Calculated properties

ScB2N3 (C2/m) / rev-vdW-DF2 / formation energy: -1.3 eV per atom
karrooite (MgTi2O5), biaxial ε∥ = -2%, (001) plane / LDA / calculated smallest direct gap: 2.914 eV [expt.: unstrained MgTi2O5 (pseudobrookite, Cmcm): band gap 3.4 eV]
AlTiO3 (P3m1), on the lattice of AlYO3 / PBE+D3(BJ) / mean distance to the nearest neighbour: 1.917 Å / mean distance from the Ti site to its 6 nearest neighbours: 2.135 Å
monoclinic Al7P3As4 (C2), biaxial ε∥ = +2%, (001) plane / PBE / volume: 23 Å³ per atom
tetragonal ZnGeO2 (P4/nmm) / rev-vdW-DF2 / volume: 14 Å³ per atom
monoclinic Hf3GeO8 (Cm) / HSEsol / calculated smallest direct gap: 4.972 eV
trigonal ordered W0.5Mo0.5SeTe (P3m1) / rev-vdW-DF2 / calculated smallest direct gap: 0.616 eV
monoclinic ordered W0.75Mo0.25O3 (Cm), under an applied pressure of 10 GPa / HSE06@PBE / calculated band gap: 2.7 eV
Pt2Mo-type VNi2, biaxial ε∥ = -0.5%, (100) plane / r²SCAN / volume: 11 Å³ per atom [expt.: unstrained VNi2 (Immm): volume 11.57 Å³/atom (diffraction)]
trigonal Cd3SeTe2 (P3m1), under an applied pressure of 4.5 GPa / PET-MAD-S 1.6 (machine-learned potential) / lowest optical phonon at the zone centre (negative if imaginary): 20.21 cm⁻¹
trigonal In2GaP3 (P3m1) / PBE / volume: 25 Å³ per atom
Ga3InO6 (R3) / revPBE / volume: 11 Å³ per atom
3R-InSe / PBE+D3(BJ) / volume: 29 Å³ per atom
orthorhombic BaAg2SnS4 (I222) / HSE06 / calculated smallest direct gap: 1.639 eV
trigonal Ag2CuClBr2 (P3m1) / PET-OMAD-S (machine-learned potential) / volume: 20 Å³ per atom
hexagonal PtPdSi (P-62m), -1.5% (0001) biaxial strain, out-of-plane dimension fixed / SevenNet-l3i5 (machine-learned potential) / energy relative to the unstrained cell: 9.374 meV/atom / mean in-plane stress, positive in tension: -7.060 GPa